r²SCAN+rVV10 predicts that C6H7NO6S2 (No. 2) has a volume of 10.3 A^3/atom. As measured, it has a volume of 10.71 Å³/atom (120 K, diffraction).

r2SCAN predicts that InY2La (No. 71) has a number of electrons in occupied 5s states per In atom of 1.2, a barycentre of the filled part of the In 5s band referenced to the Fermi energy of -5.55 eV, a number of electrons in occupied 5p states per In atom of 2.2 and a barycentre of the filled part of the In 5p band referenced to the Fermi energy of -1.64 eV.

r²SCAN+U shifted to the HSE06 gap predicts that NiYbO3 (No. 14) has a theoretical absorption edge offset above E_g of 0.22 eV, a threshold energy for direct absorption of 10 per micrometer of 1.40 eV, a direct-transition absorption coefficient α(589 nm) of 54 per μm and an ideal PCE at 0.5 μm absorber thickness (direct transitions only) of 26.3 %.

r2SCAN gives K3RuH7 (Fmm2) a Ru–H nearest-neighbor distance of 1.64 Å and a K–H nearest-neighbor distance of 2.55 Å.

r²SCAN+U gives TiHfCrO6 (No. 102) a valence band effective density of states N_v at 300 K of 4.7e+19 cm⁻³, a separation of the two highest valence bands in the VBM spin channel of 0.00 eV and a magnitude of the VBM offset between spin channels of 0.20 eV.

r²SCAN+U gives RuCu2Pb2Sr2O8Cl (No. 123) an average net Bader charge per Sr atom of 1.65 e, an average net Bader charge per Pb atom of 1.32 e, an average net Bader charge per Cu atom of 1.16 e, an average net Bader charge per Ru atom of 2.14 e, an average net Bader charge per O atom of -1.20 e and an average net Bader charge per Cl atom of -0.77 e.

r2SCAN gives Zn3AgSr2 (No. 69) a hyperbolic spectral bandwidth Δ(ħω) of 0.00 eV and a mean interband ε″ (800–2500 nm) of 23.

r2SCAN predicts that Cu4RhSc5 (No. 123) has a number of electrons in occupied 3d states per Sc atom of 1.9, a barycentre of the filled part of the Sc 3d band referenced to the Fermi energy of -2.06 eV, a number of electrons in occupied 4d states per Rh atom of 8.4, a barycentre of the filled part of the Rh 4d band referenced to the Fermi energy of -2.92 eV, a number of electrons in occupied 3d states per Cu atom of 9.7 and a barycentre of the filled part of the Cu 3d band referenced to the Fermi energy of -3.37 eV.

r²SCAN+rVV10 gives GdPSe3S (No. 2) a formation enthalpy of -1.04 eV per atom.

r2SCAN gives AuNiNb (No. 12) a ħω_p of 4.67 eV, a Fermi-surface rms average of v_F of 4.78 ×10⁵ m/s, a λ × ρ_0 of 11.2 ×10⁻¹⁶ Ω m², a min. plasma freq. of 3.30 eV, a maximum plasma frequency of 6.27 eV and a resistivity–mean free path product along the best axis of 6.40 ×10⁻¹⁶ Ω m².

r2SCAN gives La6ReO12 (R-3) an electron DOS mass m_de of 9.5 m₀, an electron effective density of states (Nc) at 300 K of 7.3e+20 cm⁻³, an energy offset of the next same-spin conduction band of 0.00 eV, an energy offset to the CBM of the other spin channel of 0.31 eV, a hole effective mass of 10 m₀ and a m_h* (DOS) of 4.6 m₀.

r2SCAN gives In5CoDy (No. 123) an optical absorption per unit volume of a small spherical particle in water between 400 and 700 nm of 10 μm²/μm³ and an optical absorption per unit volume of a small spherical particle in water between 700 and 1350 nm of 4.7 μm²/μm³.

r2SCAN gives AlZn2Pt (No. 59) a volume of 14.2 A^3/atom.

r2SCAN predicts that SnZnRbCs (No. 11) has a rigidity modulus of 5.9 GPa, a Young's modulus of 15.3 GPa, a negative ratio of transverse to axial strain of 0.31, a density of 4.02 g/cc, a modulus of hydrostatic compression of 13.4 GPa and a universal elastic anisotropy (A_U) of 3.0.

r2SCAN gives Al4Ga5 (No. 139) a formation enthalpy of 0.10 eV per atom.

r2SCAN gives Ag3GaAl6 (P-3m1) a reflectivity (450 nm) of 84 %, a reflectivity (550 nm) of 82 %, a reflectivity (633 nm) of 83 % and a reflectivity (650 nm) of 83 %.

r2SCAN gives Cu7Rh3La2 (No. 10) an optical absorption per unit volume of a small spherical particle in water between 400 and 700 nm of 16 μm²/μm³ and an optical absorption per unit volume of a small spherical particle in water between 700 and 1350 nm of 3.8 μm²/μm³.

r2SCAN predicts that Au2AgPtBa8 (No. 10) has an average net Bader charge per Ba atom of 0.92 e, an average net Bader charge per Pt atom of -2.04 e, an average net Bader charge per Ag atom of -1.65 e and an average net Bader charge per Au atom of -1.83 e.

r2SCAN predicts that In2Pd3P (No. 63) has a number of electrons in occupied 3p states per P atom of 3.5 and a barycentre of the filled part of the P 3p band referenced to the Fermi energy of -4.50 eV.

r2SCAN gives ordered YGaGe0.5Si0.5 (No. 38) a N_4d(E_F) of Y in states/(eV·Y atom) of 0.34, a N_4s(E_F) of Ga in states/(eV·Ga atom) of 0.059, a N_4p(E_F) of Ga in states/(eV·Ga atom) of 0.10, a N_4s(E_F) of Ge in states/(eV·Ge atom) of 0.021, a N_4p(E_F) of Ge in states/(eV·Ge atom) of 0.33 and a N_3p(E_F) of Si in states/(eV·Si atom) of 0.30.

r2SCAN predicts that InNaK2H6 (No. 225) has a number of electrons in occupied 3p states per K atom of 6.0, a VBM-referenced center of mass of the occupied K 3p partial DOS of -13.76 eV, a number of electrons in occupied 5s states per In atom of 0.9, a VBM-referenced center of mass of the occupied In 5s partial DOS of -6.43 eV, a number of electrons in occupied 5p states per In atom of 2.1 and a VBM-referenced center of mass of the occupied In 5p partial DOS of -3.03 eV.

r2SCAN predicts that YbAgGe (P-62m) has an interband imaginary permittivity ε″ at 3 eV of 14 and an interband imaginary permittivity ε″ at 5 eV of 7.2.

r2SCAN predicts that InCo2La5 (No. 71) has a reflectivity (450 nm) of 57 %, a reflectivity (550 nm) of 59 %, a reflectivity (633 nm) of 59 % and a reflectivity (650 nm) of 59 %.

HSE06 gives Cu2PbTlF8 (No. 82) a maximum absolute site-projected moment within Cu spheres of 0.69 Bohr magnetons and a maximum absolute site-projected moment within Tl spheres of 0.16 Bohr magnetons.